First-principles data

Formula  Space group  Case  Theory  Remark  Mean atomic volume [Å3/atom]  observed
Ti8CN3  C222  -  GFN1-xTB (tight binding)  -  12  -
trigonal Y2Au2MgSn  P3m1  -  PET-OMat-S (machine-learned potential)  -  24  -
cubic MoC (molybdenum monocarbide)  F-43m  -  r2SCAN+SOC  -  13  -
Ti3VO8  P-4m2  -  DFT-PBE  -  11  -
monoclinic MgBi2SnO6  Cm  -  PET-MAD-S 1.6 (machine-learned potential)  -  14  -
trigonal HfNb2Mo3N6  P3m1  uniaxial strain ∥ [1-100]: +3%  PET-MAD-S 1.6 (machine-learned potential)  -  11  -
macedonite (lead titanate)  -  -  DFT-PBE  doubtful: it relaxed to a cell whose proportions differ from the given one's by over 8%  14  volume 12.66 Å³/atom (90 K, diffraction)
orthorhombic K2LiVS4  Fddd  +1% biaxial strain parallel to (001)  PET-MAD-S 1.6 (machine-learned potential)  -  26  -